Computed values

1. ScInGa2O6 (R3, No. 146), +1.5% biaxial strain in the (0001) plane, other dimensions held: HSEsol computed minimum direct energy gap 4.265 eV
2. h-BN (P63/mmc): rev-vdW-DF2 (remark: doubtful) hole effective mass (harmonic mean over directions) 0.989 m₀
3. AgBiS2 (I4_1/amd, No. 141): PET-OMat-S (machine-learned potential) energy per atom referenced to the R-3m structure 33.90 meV atom⁻¹
4. orthorhombic CrVO4, -0.5% uniaxial strain along [001]: DFT (PBE) net magnetization 0.50 μB per atom
5. Ti4Co5Ni (P4/mmm, No. 123): DFT (PBE) DOS near EF (about ±0.2 eV) 1.149 states/eV per atom, spin polarisation near the Fermi level -19.52 %, maximum spin magnetic moment on a single atom 0.523 Bohr magnetons
6. CuIn2GeO6 (P-6m2, No. 187): DFT (r2SCAN) atomic volume 11.7 Å³/atom
7. Sr2HfPbO6 (I4/m): revTPSS electron effective mass m* 0.40 m₀
8. Co3Cu2 (Immm), +0.8% uniaxial strain along [100]: DFT-LDA net magnetization 0.87 μB per atom
9. Sn5MgO6 (P4mm, No. 99), +0.75% biaxial strain in the (001) plane: DFT-LDA hole effective mass (harmonic mean over directions) 1.649 m₀, strain energy 1.038 meV atom⁻¹, average in-plane stress (σxx + σyy)/2 (tensile > 0) 1.257 GPa
10. In3PSb2 (Cmmm): DFT (PBE) (remark: doubtful: the cell's symmetry or starting geometry may have kept it from a lower structure) DOS near EF (about ±0.4 eV) 0.568 states/eV per atom, relative energy E_rel (reference: I4/mmm ordering) 18.26 meV atom⁻¹
11. Zr3N4 (Fd-3m): MACE-MPA-0 (machine-learned potential) polycrystalline P-wave velocity 6.738 km/s, transverse sound velocity vt of the polycrystalline aggregate 3.284 km/s, θD from the mean sound velocity 458.0 K
12. SrPbNb2O6 (P4/mmm, No. 123), +3% biaxial strain in the (001) plane: optB88-vdW atomic volume 14.1 Å³/atom
13. R8 Ge (R-3, No. 148): PET-OMAD-S (machine-learned potential) atomic volume 20.4 Å³/atom; vs lab value: Ge (Fd-3m): volume 22.63 Å³/atom (diffraction)
14. Ag3Cu3Sn2 (Pmm2, No. 25), -1% biaxial strain in the (001) plane: MACE-MPA-0 (machine-learned potential) atomic volume 17.0 Å³/atom
15. Ba3ZrTi2O9 (Pmm2, No. 25), +1% uniaxial strain along [001]: DFT (PBEsol) electron effective mass m* 0.71 m₀
16. MnCu3 (Cmmm, No. 65): PW91 (remark: not the ground state) net magnetization 0.89 μB per atom
17. rhombohedral graphite (C) (R-3m, No. 166), started as R-3m (form 1): r2SCAN+rVV10 atomic volume 8.7 Å³/atom; vs lab value: volume 8.74 Å³/atom (diffraction)
18. SnO2 (P6222): hybrid DFT (HSE06) computed minimum direct energy gap 3.794 eV; vs lab value: SnO2 (P42/mnm): band gap 3.5 eV (n-type electrode)
19. Na3NbO8 (I-42m, No. 121), +2% biaxial strain in the (001) plane: DFT (PBE) computed minimum direct energy gap 2.767 eV
20. Ti2PbSi (Pmn2_1, No. 31), on the lattice of Zr2PbSi: DFT (PBE) computed band gap Eg 0.00 eV
21. W4MoN5 (P-6m2, No. 187), -0.5% uniaxial strain along [0001]: optB88-vdW DOS near EF (about ±0.2 eV) 0.548 states/eV per atom
22. MgCd2Te3 (P3m1, No. 156), -2.4% uniaxial strain along [11-20]: DFT (PBEsol) hole effective mass (harmonic mean over directions) 0.238 m₀, strain energy 2.508 meV atom⁻¹, tension-positive uniaxial stress -0.945 GPa
23. In2AlP2As (P3m1): DFT (PBE) atomic volume 25.4 Å³/atom
24. 2H delafossite AgAlO2: GW (G0W0@PBEsol) computed band gap Eg 2.73 eV; vs lab value: AgAlO2 (orthorhombic β, Pna21): band gap 2.95 eV